DFT (PBE) run on CrMnO4 (space group Cmmm), ε_[001] = +1.6%, uniaxial finished: a-axis length = 6.255 angstrom, lattice parameter b = 6.259 angstrom, c-axis lattice parameter = 2.936 angstrom, density ρ = 4.938 g/cm^3, ⟨d_NN⟩ = 1.908 angstrom, minimum first-shell distance around O = 1.908 angstrom
rev-vdW-DF2 run on ordered Sn0.75Ge0.25O (space group C2/m), ε_[001] = +3%, uniaxial finished: a-axis length = 5.380 angstrom, lattice parameter b = 5.369 angstrom, c-axis lattice parameter = 19.52 angstrom, density ρ = 5.806 g/cm^3, ⟨d_NN⟩ = 2.139 angstrom, minimum first-shell distance around Ge = 1.982 angstrom
DFT (PBEsol) run on NaLaZr2O6 (space group Imm2), (001)-plane biaxial strain: +2.4% finished: a-axis length = 5.921 angstrom, lattice parameter b = 8.250 angstrom, c-axis lattice parameter = 5.625 angstrom, density ρ = 5.323 g/cm^3, ⟨d_NN⟩ = 2.149 angstrom, minimum first-shell distance around La = 2.348 angstrom
DFT (PBE) run on LuTaO4 (space group P2/c), ε_[100] = +0.75%, uniaxial (remark: doubtful: this method may have relaxed the cell to another structure than the given one) finished: a-axis length = 5.044 angstrom, lattice parameter b = 5.728 angstrom, c-axis lattice parameter = 5.236 angstrom, density ρ = 9.237 g/cm^3, ⟨d_NN⟩ = 1.984 angstrom, minimum first-shell distance around O = 1.903 angstrom [expt.: LuTaO4 (M'-type fergusonite, P2/a, P2/c): a = 5.237, b = 5.424, c = 5.058 Å (ceramic, P2/a setting, powder XRD, on the paper's own axes); unstrained LuTaO4 (phase not stated): density 9.75 g/cm³]
DFT (PBEsol) run on Co2NiCu (space group R3m) finished: a-axis length = 2.459 angstrom, c-axis lattice parameter = 24.25 angstrom, density ρ = 9.415 g/cm^3, ⟨d_NN⟩ = 2.427 angstrom, minimum first-shell distance around Ni = 2.452 angstrom, longest Ni–neighbour distance in the first coordination sphere = 2.502 angstrom
DFT (PBEsol) run on CrHf4NbN6 (space group P-3m1), -1.2% uniaxial strain along [0001] finished: a-axis length = 3.161 angstrom, c-axis lattice parameter = 14.74 angstrom, density ρ = 12.28 g/cm^3, ⟨d_NN⟩ = 2.180 angstrom, minimum first-shell distance around Nb = 2.224 angstrom, longest Nb–neighbour distance in the first coordination sphere = 2.224 angstrom
PBE+D3(BJ) run on ordered MoS1.5Se0.5 (space group P3m1), ε_[1-100] = +3.6%, uniaxial finished: a-axis length = 3.260 angstrom, c-axis lattice parameter = 12.17 angstrom, density ρ = 5.565 g/cm^3, ⟨d_NN⟩ = 2.422 angstrom, minimum first-shell distance around S = 2.397 angstrom, longest S–neighbour distance in the first coordination sphere = 2.438 angstrom
DFT (PBE) run on YScInN3 (space group P3m1) finished: a-axis length = 3.357 angstrom, c-axis lattice parameter = 8.045 angstrom, density ρ = 6.149 g/cm^3, ⟨d_NN⟩ = 2.332 angstrom
DFT (PBEsol) run on ε-In2S3, (11-20)-plane biaxial strain: -1.5% finished: a-axis length = 6.517 angstrom, c-axis lattice parameter = 17.32 angstrom, density ρ = 5.022 g/cm^3, ⟨d_NN⟩ = 2.534 angstrom, minimum first-shell distance around S = 2.530 angstrom, longest S–neighbour distance in the first coordination sphere = 2.705 angstrom [expt.: unstrained In2S3 (R-3c): a = 6.561, c = 17.57 Å (diffraction); unstrained In2S3 (β, I41/amd): density 4.61 g/cm³]
rev-vdW-DF2 run on WSTe (space group Pm), (001)-plane biaxial strain: -1% finished: a-axis length = 5.708 angstrom, lattice parameter b = 3.313 angstrom, c-axis lattice parameter = 13.69 angstrom, density ρ = 8.809 g/cm^3, ⟨d_NN⟩ = 2.518 angstrom, minimum first-shell distance around Te = 2.707 angstrom
DFT (r2SCAN) run on Sr2RuO2S2 (space group Imm2), +1% biaxial strain in the (001) plane finished: a-axis length = 3.887 angstrom, lattice parameter b = 4.636 angstrom, c-axis lattice parameter = 14.41 angstrom, density ρ = 4.763 g/cm^3, ⟨d_NN⟩ = 2.314 angstrom, minimum first-shell distance around S = 2.383 angstrom
PBE+U run on Gd2Ni14Sn3 (space group R3m) finished: a-axis length = 8.621 angstrom, c-axis lattice parameter = 12.56 angstrom
DFT (PBE) run on In6PAs4Sb (space group R3), ε_[1-100] = +1%, uniaxial finished: a-axis length = 7.650 angstrom, c-axis lattice parameter = 21.60 angstrom, density ρ = 5.230 g/cm^3, ⟨d_NN⟩ = 2.660 angstrom, minimum first-shell distance around As = 2.678 angstrom, longest As–neighbour distance in the first coordination sphere = 2.710 angstrom
DFT (PBE) run on Hf2TiSiO8 (space group Cmm2) finished: a-axis length = 6.556 angstrom, lattice parameter b = 6.612 angstrom, c-axis lattice parameter = 6.107 angstrom, density ρ = 7.037 g/cm^3, ⟨d_NN⟩ = 1.909 angstrom, minimum first-shell distance around Si = 1.806 angstrom
DFT (PBEsol) run on HfSnO4 (space group P-421m) finished: a-axis length = 4.793 angstrom, c-axis lattice parameter = 6.430 angstrom, density ρ = 8.120 g/cm^3, ⟨d_NN⟩ = 2.066 angstrom
DFT (PBE) run on ordered Mg0.25Zn0.75O (space group P3m1), (0001)-plane biaxial strain: -1% finished: a-axis length = 3.260 angstrom, c-axis lattice parameter = 10.62 angstrom, density ρ = 4.833 g/cm^3, ⟨d_NN⟩ = 1.991 angstrom, minimum first-shell distance around Mg = 1.975 angstrom, longest Mg–neighbour distance in the first coordination sphere = 1.994 angstrom